{"compound": "Ra2N2H", "space_group": "C2/c", "method": "HSE06 hybrid DFT", "calculated bandgap energy [eV]": 0.00}
{"compound": "RbNd2CuS4", "space_group": "Cmcm, #63", "method": "HSE06 hybrid DFT", "remark": "4f levels left out", "calculated bandgap energy [eV]": 1.83}
{"compound": "CuNi4InSe8", "space_group": "F-43m, #216", "method": "HSE06 hybrid DFT", "calculated bandgap energy [eV]": 0.00}
{"compound": "MoCo3Ni12", "space_group": "P4/mmm, #123", "method": "r2SCAN meta-GGA", "calculated bandgap energy [eV]": 0.00}
{"compound": "Cs6K3GaSb4", "space_group": "P63/mmc", "method": "HSE06 hybrid DFT", "calculated bandgap energy [eV]": 1.40}
{"compound": "Ag3Au12Zn", "space_group": "P4/mmm", "method": "r2SCAN meta-GGA", "calculated bandgap energy [eV]": 0.00}
{"compound": "TlAg2CuF8", "space_group": "I-4", "method": "HSE06 hybrid DFT", "calculated bandgap energy [eV]": 1.09}
{"compound": "YCoAsH", "space_group": "P4/nmm, #129", "method": "HSE06 hybrid DFT", "calculated bandgap energy [eV]": 0.00}
{"compound": "Sc7Mg5", "space_group": "Cm", "method": "r2SCAN meta-GGA", "calculated bandgap energy [eV]": 0.00}
{"compound": "Sr4Mn3O8Cl2", "space_group": "I4/mmm, #139", "method": "HSE06 hybrid DFT", "calculated bandgap energy [eV]": 1.52}
{"compound": "cubic CdMn7O12", "method": "HSE06 hybrid DFT", "calculated bandgap energy [eV]": 0.00}
{"compound": "CsSiB3O7", "space_group": "Pna21, #33", "method": "HSE06 hybrid DFT", "calculated bandgap energy [eV]": 7.32}
{"compound": "rubidium triborate", "space_group": "C2/c, #15", "method": "HSE06 hybrid DFT", "calculated bandgap energy [eV]": 7.61}
{"compound": "Ca3Ni8Cu", "space_group": "R3m, #160", "method": "r2SCAN meta-GGA", "calculated bandgap energy [eV]": 0.00}
{"compound": "La2Pt4As3P", "space_group": "P-4m2, #115", "method": "r2SCAN meta-GGA", "calculated bandgap energy [eV]": 0.00}
{"compound": "BaPdPtO6", "space_group": "P312, #149", "method": "HSE06 hybrid DFT", "calculated bandgap energy [eV]": 0.96}
{"compound": "CsNa(BH4)2", "space_group": "R-3m, #166", "method": "HSE06 hybrid DFT", "calculated bandgap energy [eV]": 6.77}
{"compound": "Li2CeCoF8", "space_group": "Cmmm, #65", "method": "HSE06 hybrid DFT", "calculated bandgap energy [eV]": 1.70}
{"compound": "tetragonal double perovskite barium holmium tantalate", "method": "GW (G0W0 from r2SCAN)", "remark": "4f levels left out", "calculated bandgap energy [eV]": 5.61}
{"compound": "Y3Sc", "space_group": "P-6m2, #187", "method": "r2SCAN meta-GGA", "calculated bandgap energy [eV]": 0.00}
{"compound": "Sr3La(CN2)2F5", "space_group": "Cm, #8", "method": "HSE06 hybrid DFT", "calculated bandgap energy [eV]": 5.48}
{"compound": "Li2Cu2UTe4", "space_group": "C2/m", "method": "HSE06 hybrid DFT", "calculated bandgap energy [eV]": 0.86}
{"compound": "CsKCaH4", "space_group": "I4mm, #107", "method": "HSE06 hybrid DFT", "calculated bandgap energy [eV]": 4.22}
{"compound": "chalcopyrite Ga2AsP", "space_group": "I-42d", "method": "HSE06 hybrid DFT", "calculated bandgap energy [eV]": 2.06, "measured": "Ga2AsP (alloy, F-43m): band gap = 2.0 eV (300 K)"}
{"compound": "TlCeP2S7", "space_group": "P21/c, #14", "method": "HSE06 hybrid DFT", "calculated bandgap energy [eV]": 3.34}
{"compound": "Cu2SnTe3", "space_group": "Imm2, #44", "method": "HSE06 hybrid DFT", "calculated bandgap energy [eV]": 0.10}
{"compound": "SrMgRh2Ga2", "space_group": "P-3m1, #164", "method": "r2SCAN meta-GGA", "calculated bandgap energy [eV]": 0.00}
{"compound": "C15H13N3", "space_group": "P-1, #2", "method": "HSE06 hybrid DFT", "calculated bandgap energy [eV]": 3.86}
{"compound": "CsCoPO4", "space_group": "P21/c", "method": "r2SCAN+U", "calculated bandgap energy [eV]": 3.87}
{"compound": "cesium zinc trifluoride", "space_group": "P63/mmc, #194", "method": "HSE06 hybrid DFT", "calculated bandgap energy [eV]": 7.28}
{"compound": "Li2Tl2NpS4", "space_group": "C2/m, #12", "method": "HSE06 hybrid DFT", "calculated bandgap energy [eV]": 1.95}
{"compound": "ordered YTe0.25S0.75", "space_group": "P63/mmc, #194", "method": "HSE06 hybrid DFT", "calculated bandgap energy [eV]": 0.00}